- Mg14InBi (P4/mmm, No. 123), neutral missing Mg atom (site 5 of 5), 32-atom supercell, referenced to the pure elements: PET-OMAD-S (machine-learned potential) defect formation energy 0.7 eV
- KRhTe2 (R3m, No. 160), Sn substituting for Rh, substitution level 1/7: r2SCAN+rVV10 substitution energy 0.8 eV
- Y3Sc2In2N7 (Imm2, No. 44), Cd substituting for In (site 2 of 2), substitution level 1/4: DFT-PBEsol substitution energy 1.7 eV
- HfPdCuSi2 (I-4m2, No. 119), (100)-oriented surface, 3.8 Å thick: v2-sregTM work function 4.3 eV
- Y2CoNi3Si2Ge2 (I2_12_12_1, No. 24): PET-OMat-S (machine-learned potential) energy of formation -0.7 eV per atom
- BaSrCrO4 (P2_1/m, No. 11), (010)-oriented surface, 5.8 Å thick: DFT-HSE06 surface energy 0.5 J/m²
- Ta2NbIn2Se6 (R32, No. 155): DFT-PBEsol elastic constant C33 88.03 GPa, elastic constant C44 22.79 GPa, Poisson's ratio (Hill average) 0.242, longitudinal speed of sound in a polycrystal 3.639 km/s, transverse speed of sound in a polycrystal 2.122 km/s, elastic Debye temperature 246.8 K
- Sn6SiO8 (I-4m2, No. 119): PBE0 calculated widest gap near the Fermi level 2.872 eV, calculated gap between filled and empty levels 2.872 eV
- MgYSc4 (P4/mmm): DFT-r2SCAN volume 26 Å³ per atom
- SnMoS2Se2 (P1, No. 1), Cl substituting for S (site 1 of 4), substitution level 1/12: DFT (LDA) (remark: doubtful: it includes the strain energy of another functional's geometry) substitution energy -1.4 eV
- BaSc2Pt2 (I4/mmm), Ti substituting for Sc, 1 in 10: DFT-PBEsol substitution energy 0.8 eV
- PdAu3In2 (C2/m): DFT-PBEsol shortest distance between two atoms 2.756 Å
- K2NaScF6, slab cut parallel to the (100) plane, thickness ≈ 12 Å, Br substituted for the outermost F: DFT-HSE06 electron affinity 2.9 eV
- Ir5Rh (Amm2, No. 38), (110)-oriented surface, 3.5 Å thick: GAM (remark: doubtful: it includes the strain energy of another functional's geometry) surface energy 2.6 J/m²
- Y2NiP (Amm2, No. 38): WC volume 20 Å³ per atom
- CsPbBr3 (Cmcm), (100) surface, 6.7 Å film: DFT-r2SCAN electron affinity 2.6 eV
- Cd2Zn2S3Se (Amm2, No. 38), Hg substituting for Zn, substitution level 1/8: evGW@r2SCAN calculated widest gap near the Fermi level 1.952 eV, calculated gap between filled and empty levels 1.952 eV
- h-BN (P63/mmc), sheet, 1 layer: DFT-r2SCAN calculated smallest direct gap 5.395 eV [expt.: BN (hexagonal (h-BN), P63/mmc): smallest direct gap = 6.4 eV (film, 300 K, photocurrent spectroscopy)]
- TaMo3S7Se (P3m1, No. 156), neutral missing Se atom, supercell of 48 atoms: HSE12s density of states within about 0.4 eV of the Fermi level 0.184 states/eV per atom
- HfB2, slab cut parallel to the (10-11) plane, thickness ≈ 15 Å, V substituted for the outermost Hf: DFT-r2SCAN density of states within about 0.2 eV of the Fermi level 0.200 states/eV per atom
- TaCoNi2 (I-4m2): DFT-PBEsol elastic Debye temperature 424.0 K
- Au3O4 (P2_1/c, No. 14): SevenNet-l3i5 (machine-learned potential) (remark: without LO-TO splitting) top optical phonon 505 cm⁻¹
- Ti2TaAlIr4Co8 (Fmm2, No. 42): DFT-PBEsol volume 12 Å³ per atom
- CoPd, slab cut parallel to the (10-10) plane, roughly 9 Å in thickness, corresponding to a {211} face of the cubic parent: DFT-r2SCAN work function 4.7 eV
- RbKCdO2 (I4mm), (110) surface, 8.5 Å film: DFT-r2SCAN calculated smallest direct gap 2.108 eV
- Co2PdNi6 (C2/m, No. 12), (001)-oriented surface, 14.2 Å thick: SevenNet-l3i5 (machine-learned potential) surface energy 2.8 J/m²
- rock-salt CaO (Fm-3m), Au substituting for Ca, 1 in 16: DFT (LDA) (remark: doubtful: it includes the strain energy of another functional's geometry) substitution energy 7.3 eV
- Ti3NiAgAl (I4/mmm, No. 139): DFT-r2SCAN energy of formation -0.2 eV per atom
- CsLuTe2 (P6_3/mmc, No. 194), (11-20)-oriented surface, 8.8 Å thick: DFT-r2SCAN ionization potential 4.4 eV
- HfTi2Ge2 (P4/mbm, No. 127), (100)-oriented surface, 10.4 Å thick: PET-OMAD-S (machine-learned potential) surface energy 2.2 J/m²
- CoPtPdNi (I-4m2), (100) surface, 3.8 Å film: vdW-DF-cx (remark: doubtful: it includes the strain energy of another functional's geometry) surface energy 2.5 J/m²
- Ba2AuCu (Pmc2_1, No. 26), neutral missing Ba atom (next to 4 Au and 3 Cu), supercell of 32 atoms: DFT-r2SCAN mean outward shift of the defect site's first shell of neighbours 0.069 Å, largest shift of a host atom 0.231 Å